cubic SnNiNb (F-43m) / MACE-MPA-0 (machine-learned potential) / G_Hill 78.09 GPa / polycrystalline Young's modulus (Hill) 202.8 GPa / C11 270.0 GPa / C12 116.5 GPa / C44 78.99 GPa / polycrystalline Poisson's ratio ν (Hill average) 0.298
rhombohedral ZrBaN2 (R-3m) / HSE06 (remark: doubtful: it includes the strain energy of another functional's geometry) / ΔEf -1.23 eV atom⁻¹
tetragonal Co2RuSi3 (P4/mmm) / PBEsol / C33 444.8 GPa / C44 74.21 GPa / polycrystalline Poisson's ratio ν (Hill average) 0.352 / polycrystalline longitudinal elastic wave velocity vl 6.912 km s⁻¹ / polycrystalline transverse sound velocity 3.299 km s⁻¹ / θD from the mean sound velocity 495.3 K
tetragonal Al7Y2Mg (P-4m2) / LDA (remark: doubtful) / DOS within ~0.2 eV of EF 0.405 states/eV per atom
tetragonal Co2WVSb2 (P-4m2) / HSE06 / ΔEf 0.09 eV atom⁻¹
Be3HgTe4 (P-43m), +1.5% biaxial strain in the (110) plane / r2SCAN / mass per unit volume 5.862 g cm⁻³ / mean distance to the closest neighbouring atom 2.532 Å / minimum distance from Hg to its nearest neighbors 2.763 Å / distance from Hg to its farthest first-shell neighbor 2.767 Å / perpendicular strain ε⊥ along the (110) normal -0.951 %
Cd2Hg2Se3S (C2) / HSE06 / theoretical E_gap 0.76 eV
Lu2Si2O7 (C2/m) / r2SCAN / mass per unit volume 6.238 g cm⁻³ / mean distance to the closest neighbouring atom 1.731 Å / cell length a 6.758 Å / unit-cell parameter b 8.831 Å / c lattice constant 4.727 Å / β angle of the conventional unit cell 102.1 ° [expt.: density 6.1 g/cm³ (type C (monoclinic), powder, X-ray density), a = 6.762, b = 8.835, c = 4.711 Å (293 K, X-ray diffraction, on the paper's own axes)]
monoclinic HgCdZn2S3Se (Pm), -1.2% equibiaxial strain in (001) / PBEsol / theoretical E_gap 0.51 eV
rhombohedral PdTiS2 (R-3m) / AM05 / ΔEf -0.87 eV atom⁻¹
tetragonal selenium (Se) (I4/mmm) / rev-vdW-DF2 / DOS within ~0.4 eV of EF 0.616 states/eV per atom / highest Γ-point phonon frequency of the simulation cell 307.5 1/cm
Ba2STe (R3m) / PBEsol (remark: without LO-TO splitting) / highest-frequency Γ mode without LO–TO splitting 181 1/cm
monoclinic TaV2C2 (C2/c) / PBEsol / DOS within ~0.2 eV of EF 0.546 states/eV per atom / G_Hill 138.4 GPa / polycrystalline Young's modulus (Hill) 348.7 GPa / polycrystalline Poisson's ratio ν (Hill average) 0.260 / polycrystalline longitudinal elastic wave velocity vl 6.764 km s⁻¹ / polycrystalline transverse sound velocity 3.853 km s⁻¹
beta-beryllium oxide / Tersoff (force field) / average volume per atom 7.9 Å3/atom [expt.: volume 6.97 Å³/atom (diffraction)]
monoclinic HgSbP (Cm), uniaxial strain ∥ [010]: +1.6%, transverse dimensions constant / rVV10 / DOS within ~0.2 eV of EF 0.128 states/eV per atom / E_strain 1.316 meV/atom / uniaxial stress σ (positive in tension) 0.889 GPa
orthorhombic Ga3AlZn4O10 (Fmm2) / r2SCAN / lowest zone-center optical phonon frequency (negative if imaginary) -275.5 1/cm / ⟨ε∞⟩ 4.143 / directionally averaged long-wavelength refractive index 2.035
tetragonal AlAuMg2Te4 (I-42m) / r2SCAN / lowest zone-center optical phonon frequency (negative if imaginary) 27.12 1/cm / ⟨ε∞⟩ 6.997 / directionally averaged long-wavelength refractive index 2.645
monoclinic CsI2 (C2/m), sheared by +6.75% between the [010] and [100] axes / HSEsol / lowest zone-center optical phonon frequency (negative if imaginary) 11.26 1/cm
hexagonal Ni3Ru3Ge2Si (P-62m) / HISS+SOC / DOS within ~0.2 eV of EF 0.608 states/eV per atom
cubic Ir2LaCa (Fm-3m) / HSE06 (remark: without LO-TO splitting) / highest-frequency Γ mode without LO–TO splitting 222 1/cm
orthorhombic InSc2N3 (Immm), uniaxial strain ∥ [100]: +3%, transverse dimensions constant / HSE06 / theoretical direct band gap 2.877 eV
TiTaCu4 (Immm) / r2SCAN / DOS within ~0.4 eV of EF 0.398 states/eV per atom / highest Γ-point phonon frequency of the simulation cell 305.9 1/cm
tetragonal platinum(II) sulfide (PtS) (P42/m), +1.5% equibiaxial strain in (001), other strain components zero / PBEsol / E_strain 8.294 meV/atom / average in-plane normal stress (+ tensile, − compressive) 5.075 GPa
Cu2InGaSe4 (I-4) / PBEsol / lowest zone-center optical phonon frequency (negative if imaginary) 58.91 1/cm